First-principles data

We ran PBEsol on a neutral Li interstitial in Fr2KAgF6 [Fm-3m] (30-atom cell) (remark: doubtful: the average over energy may be far from the value at the Fermi level itself, and can even change the other way) and found that its density of states within about 0.4 eV of the Fermi level is 0.457 states/eV per atom.
We ran HSE06 on a neutral vacant O site (site 1 of 4) in NaNpCO5 [Pmn21] (32 atoms per supercell) (remark: doubtful) and found that its computed widest gap near the Fermi level is 3.697 eV.
We ran vdW-DF2 on the Mg2Rh6C (111) surface [Fm-3m] (4.5 Å slab) (remark: doubtful: it includes the strain energy of another functional's geometry) and found that its surface energy is 1.48 J/m2.
When the YCu4 (001) surface [I4/mmm] (8.9 Å slab) is calculated with PBEsol, the work function is 3.56 eV.
We ran PBEsol+SOC on KRbCoF6 [F-43m] and found that its density of states within about 0.4 eV of the Fermi level is 0.476 states/eV per atom, its largest spin moment on one atom is 0.808 μB and its largest orbital moment on one atom, in size is 0.225 μB.
When the SrBiF5 (010) surface [C2/c] (8.0 Å slab) is calculated with HSE06, the electron affinity is 1.07 eV.
When Ti2Pd2In [P4/mbm] is calculated with r2SCAN, the computed band gap is 0.00 eV.
When a neutral Zn vacancy in Ag5ZnIn [P4/mmm] (28-atom cell, from the pure elements) is calculated with PBEsol, the formation energy is 0.76 eV.
When a Se substitutional on I (site 1 of 2) in cesium chromium triiodide [Pbcn] (substitution level 1/24) is calculated with PET-OMat-S (machine-learned potential) (remark: doubtful: a reported test of magnetic order or of stability may not show what is said of it), the substitution energy is 0.34 eV.
We ran PET-MAD-S 1.6 (machine-learned potential) on Ti2PdN [P63/mmc] and found that its shear modulus (Hill average) is 73.18 GPa, its Young's modulus (Hill average) is 194.3 GPa, its elastic constant C11 is 306.4 GPa, its elastic constant C12 is 112.2 GPa, its elastic constant C13 is 131.6 GPa and its elastic constant C33 is 332.9 GPa.
When neutral Se on the Te site (site 2 of 2) in Ge7S3Se2Te2 [Cm] (42-atom cell, chemical potentials of the pure elements) is calculated with LDA (remark: doubtful: it includes the strain energy of another functional's geometry), the formation energy is -0.35 eV.
We ran r2SCAN on a neutral vacant Mn site (10-fold site) in YMn8Fe4 [I4/mmm] (26 atoms per supercell) and found that its mean outward shift of the defect site's first shell of neighbours is -0.020 Å and its largest shift of a host atom is 0.136 Å.
We ran r2SCAN on the Au4Ag3Sn2 (100) surface [C2/m] (4.4 Å slab) and found that its computed band gap is 0.00 eV.
When a neutral vacant Al site (site 2 of 2) in Ga2AlP3 [Pm] (24-atom cell, chemical potentials of the pure elements) is calculated with r2SCAN, the formation energy is 5.19 eV.
We ran HSE06 on a neutral S vacancy in TlYbS2 [R-3m] (28-atom cell) and found that its density of states within about 0.4 eV of the Fermi level is 0.222 states/eV per atom.
We ran HSE06 on ScNbP [Pnma] and found that its computed band gap is 0.00 eV.
We ran PBEsol on the Mn3Rh2Pt (10-10) surface [P-3m1] (7.4 Å slab) and found that its magnetic moment is 2.07 μB/atom.
We ran MGGAC on the ordered Cd0.8Hg0.2Se (11-20) surface [R3m] (4.3 Å slab) and found that its ionization potential is 6.21 eV.
When Ta10W8CoRu [I4/mmm] is calculated with r2SCAN, the density of states within about 0.4 eV of the Fermi level is 0.630 states/eV per atom and the energy of mixing from Ta5W4Ru and Ta5W4Co in the P4/mmm structure is 7.497 meV/atom.
When a neutral vacant P site (site 3 of 3) in Mg5P8 [C2/m] (26 atoms per supercell) is calculated with HSE06, the computed widest gap near the Fermi level is 1.285 eV and the computed gap between filled and empty levels is 0.000 eV.
We ran r2SCAN+D3(BJ) on a Sc substitutional on Sn in calcium orthostannate [Pbam] (substitution level 1/4) and found that its substitution energy is -2.36 eV.
We ran r2SCAN on Cs2O8IBr [I-4m2] (remark: doubtful: two programs disagree under PBEsol) and found that its hole mass (harmonic mean over directions) is 5.035 m_e.
When the (10-10) surface of Sc2PdGa3 [P63/mmc] (9.1 Å film) is calculated with SOGGA, the work function is 3.43 eV.
When neutral H at an interstitial site in HfPtGe [Pnma] (24-atom cell, chemical potentials of the pure elements) is calculated with PET-OMAD-S+D3(BJ) (machine-learned potential), the formation energy is 0.25 eV.
When the CaPtP (11-20) surface [P-6m2] (16.1 Å slab) is calculated with PBEsol, the density of states within about 0.2 eV of the Fermi level is 0.525 states/eV per atom.
We ran r2SCAN on a neutral Al-on-Ta antisite in TaIrAl [P-62m] (27-atom cell) and found that its density of states within about 0.4 eV of the Fermi level is 0.393 states/eV per atom.
We ran PBEsol on lithium hydroxide [Ama2] and found that its bulk modulus is 51 GPa. In experiments on LiOH (P4/nmm), the bulk modulus is 11.4 GPa (neutron powder diffraction).
We ran PBEsol on a Ru substitutional on Ge in orthorhombic magnesium germanium nitride (substitution level 1/8) and found that its substitution energy is 3.65 eV.
We ran HSE06 on a neutral vacant Si site (site 2 of 5) in SnSi5CGe5 [Pmm2] (48 atoms per supercell) and found that its density of states within about 0.4 eV of the Fermi level is 0.135 states/eV per atom.
When Sc3ZnC [Cmcm] is calculated with r2SCAN, the formation energy is -0.50 eV/atom.
When Ga5Al2P4Sb3 [Cm] is calculated with r2SCAN+D3(BJ)-ATM, the computed gap between filled and empty levels is 0.000 eV.
When Mg2Mo3O8 [P63mc] is calculated with WC (remark: doubtful: it includes the strain energy of another functional's geometry), the formation energy is -2.32 eV/atom.